Computed values

Crystal & Symmetry & System & observed & Method & Remark & Result \\
\hline
marcasite-type cobalt ditelluride & - & - & volume 21.60 Å³/atom (diffraction) & r²SCAN & - & mean atomic volume 22 A^3/atom \\
monoclinic barium rhenium oxide (BaReO$_3$) & #12 & (001) face & - & r²SCAN & - & specific surface energy 0.5 J/m^2 \\
tetragonal Na$_2$TcPb intermetallic & #123 & - & - & r²SCAN & the magnetic order is undecided & maximum on-site magnetic moment 0.12 Bohr magnetons; volume magnetization μ$_{0M}$ 0.00 T; modulus of the electron spin polarization P(E$_F$) 0.00 %; energy of the lowest non-ferromagnetic order relative to the ferromagnetic state 0.0 meV per magnetic atom \\
tetragonal hafnium titanium manganese hydride (HfTi$_2$Mn$_2$H$_2$) & #139 & - & - & r²SCAN & - & K$_0$ 79 GPa \\
tetragonal V$_4$MnFe$_2$ intermetallic & #123 & - & - & r²SCAN & - & theoretical density 6.86 g/cm^3; formation energy ΔE$_{cp}$ relative to the most competing phases 28 meV per atom; atomisation energy per atom 4.57 eV per atom; total density of states (TDOS) at E$_F$ 0.64 per eV per atom \\
Ca2PbTe3 & Immm & - & - & HSE & - & calculated bandgap 2.2 eV \\
monoclinic tantalum dioxide & #14 & metal: Li & - & r²SCAN+rVV10 & - & onset voltage of reduction relative to lithium 2.10 V; first-step Li uptake capacity 31 mAh/g \\
orthorhombic nickel manganese sulfide (NiMnS$_2$) & #58 & - & - & r²SCAN+rVV10 & - & heat of formation -0.8 eV per atom \\
monoclinic gallium zirconium oxide (GaZrO$_4$) & #14 & - & - & r²SCAN & - & maximum on-site magnetic moment 0.56 Bohr magnetons; volume magnetization μ$_{0M}$ 0.00 T; energy of the lowest non-ferromagnetic order relative to the ferromagnetic state -4 meV per magnetic atom \\
hexagonal tungsten rhenium carbide (WRe$_3$C$_2$) & #187 & - & - & r²SCAN & - & theoretical density 18.12 g/cm^3; formation energy ΔE$_{cp}$ relative to the most competing phases 14 meV per atom; atomisation energy per atom 7.72 eV per atom; total density of states (TDOS) at E$_F$ 0.23 per eV per atom \\
HfInBiSe & P4/nmm & - & - & r²SCAN+rVV10 & - & heat of formation -0.5 eV per atom \\
tetragonal WO$_3$(N$_2$O$_4$) & #81 & - & - & r²SCAN+rVV10 & - & net spin moment 0.0 μB/atom \\
monoclinic dicopper tin trisulfide(110) slab & - & - & - & r²SCAN+rVV10 & - & specific surface energy 0.6 J/m^2 \\
monoclinic aluminum vanadium oxide (Al$_2$V$_2$O$_7$) & #15 & - & - & HSE & - & calculated bandgap 2.6 eV \\
tetragonal Fr$_2$SrCdAt$_6$ & #87 & - & - & r²SCAN+rVV10 & - & mean atomic volume 49 A^3/atom \\
monoclinic Be$_2$V(PO$_4$)$_2$ & #14 & - & - & r²SCAN+U & - & mean atomic volume 10 A^3/atom \\